As measured, CsAuI3 (I4/mmm) has a volume of 41.49 Å³/atom (297 K, diffraction). SevenNet-l3i5 (machine-learned potential) predicts that tetragonal CsAuI3 (space group I4/mmm) has a V/N of 44.4 Å^3/atom.